Computed values

With r2SCAN, we obtain for ordered V<sub>2</sub>Sn<sub>0.5</sub>Ge<sub>0.5</sub>N [#187] an E<sub>form</sub> of -0.74 eV atom⁻¹. Calculations on Sr<sub>2</sub>P<sub>7</sub>I [#198] with r2SCAN+rVV10 yield an E<sub>form</sub> of -0.81 eV atom⁻¹. Calculations on NaTl<sub>2</sub>VCl<sub>6</sub> [#12] with r2SCAN+U+rVV10 yield an E<sub>form</sub> of -1.49 eV atom⁻¹. With r2SCAN, we obtain for Y2Pt3Al5 [Cmc21] an E<sub>form</sub> of -1.09 eV atom⁻¹. With r2SCAN, we obtain for Mn<sub>4</sub>Pd<sub>7</sub>Pt [#2] an E<sub>form</sub> of -0.42 eV atom⁻¹. Calculations on Ba<sub>2</sub>Cu<sub>2</sub>PtO<sub>6</sub> [#166] with r2SCAN yield an E<sub>form</sub> of -1.51 eV atom⁻¹. Calculations on Cs<sub>3</sub>PuF<sub>7</sub> [#8] with r2SCAN yield an E<sub>form</sub> of -3.45 eV atom⁻¹. With r2SCAN, we obtain for Ba<sub>6</sub>IrAg<sub>3</sub> [#14] an E<sub>form</sub> of -0.21 eV atom⁻¹. Calculations on Na<sub>6</sub>InCl<sub>8</sub> [#225] with r2SCAN yield an E<sub>form</sub> of -1.88 eV atom⁻¹. Calculations on Rb<sub>2</sub>SrZn<sub>2</sub>O<sub>4</sub> [#12] with r2SCAN yield an E<sub>form</sub> of -1.80 eV atom⁻¹. With r2SCAN, we obtain for Ag<sub>2</sub>Zn<sub>3</sub>Al<sub>2</sub> [#12] an E<sub>form</sub> of 0.03 eV atom⁻¹. Calculations on Ca<sub>8</sub>PdAu<sub>2</sub> [#12] with r2SCAN yield an E<sub>form</sub> of -0.45 eV atom⁻¹. With r2SCAN+rVV10, we obtain for K<sub>4</sub>ZnP<sub>2</sub>S<sub>8</sub> [#2] an E<sub>form</sub> of -1.00 eV atom⁻¹. With r2SCAN+rVV10, we obtain for CuAl<sub>5</sub>Te<sub>8</sub> [#5] an E<sub>form</sub> of -0.49 eV atom⁻¹. Calculations on CsCl-type IrGa with r2SCAN yield an E<sub>form</sub> of -0.43 eV atom⁻¹. When it is measured, the formation enthalpy is -86.6 kJ/mol, or -0.4488 eV/atom (298 K, direct synthesis calorimetry). Calculations on ZrCrSi [P4/nmm] with r2SCAN yield an E<sub>form</sub> of -0.66 eV atom⁻¹. Calculations on Sr<sub>2</sub>Pt<sub>5</sub>Ge<sub>3</sub> [#72] with r2SCAN yield an E<sub>form</sub> of -0.82 eV atom⁻¹. With r2SCAN, we obtain for Mg<sub>4</sub>NiAu<sub>3</sub> [#123] an E<sub>form</sub> of -0.47 eV atom⁻¹. With r2SCAN, we obtain for LaPdAgSn<sub>2</sub> [#129] an E<sub>form</sub> of -0.70 eV atom⁻¹. Calculations on AgIr<sub>2</sub>F<sub>11</sub> [#140] with r2SCAN yield an E<sub>form</sub> of -1.58 eV atom⁻¹. Calculations on CrNiAl<sub>2</sub> [#123] with r2SCAN yield an E<sub>form</sub> of -0.36 eV atom⁻¹. Calculations on Ni<sub>2</sub>AsSe<sub>2</sub> [#194] with r2SCAN+rVV10 yield an E<sub>form</sub> of -0.34 eV atom⁻¹. With r2SCAN, we obtain for TaVAl [#74] an E<sub>form</sub> of -0.25 eV atom⁻¹. With r2SCAN+U, we obtain for PbScPuO<sub>6</sub> [#163] an E<sub>form</sub> of -2.50 eV atom⁻¹. Calculations on InGaAl2S6 [C2/c] with r2SCAN yield an E<sub>form</sub> of -0.93 eV atom⁻¹. With r2SCAN+rVV10, we obtain for Al<sub>2</sub>GeBr<sub>8</sub> [#12] an E<sub>form</sub> of -1.05 eV atom⁻¹. Calculations on Ta3CrGa2C2 [P3m1] with r2SCAN yield an E<sub>form</sub> of -0.45 eV atom⁻¹. With r2SCAN+rVV10, we obtain for C<sub>8</sub>H<sub>7</sub>I<sub>2</sub>NS<sub>2</sub> [#33] an E<sub>form</sub> of -0.02 eV atom⁻¹. With r2SCAN+rVV10, we obtain for Rb<sub>3</sub>BrCl<sub>6</sub> [#55] an E<sub>form</sub> of -1.42 eV atom⁻¹. With r2SCAN, we obtain for Sc<sub>4</sub>IrPd<sub>2</sub> [#166] an E<sub>form</sub> of -0.84 eV atom⁻¹. With r2SCAN, we obtain for Mg3Cu2Zn [P4/mmm] an E<sub>form</sub> of -0.07 eV atom⁻¹. Calculations on Li4BeCl6 [Cc] with r2SCAN yield an E<sub>form</sub> of -1.95 eV atom⁻¹.